Within PET-MAD-S 1.6+D3(BJ) (machine-learned potential), Ga3Al2As2Sb3 (Imm2) is found to have a mean atomic volume of 26.1 Å3/atom.
Within PET-MAD-S 1.6 (machine-learned potential), NaInS2 (#166) (+3% biaxial strain parallel to (0001)) is found to have a mean atomic volume of 21.9 Å3/atom. In the lab, unstrained NaInS2 (R-3m) shows a volume of 20.76 Å³/atom (diffraction).
Within optB86b-vdW, K2TaBiO6 (#123) (external pressure of 10 GPa) (remark: doubtful) is found to have a DOS within ~0.2 eV of EF of 0.088 states/eV per atom.
Within PBE, ScCuTe2 (P3m1) (-1% uniaxial strain along [11-20]) is found to have a mean atomic volume of 26.3 Å3/atom.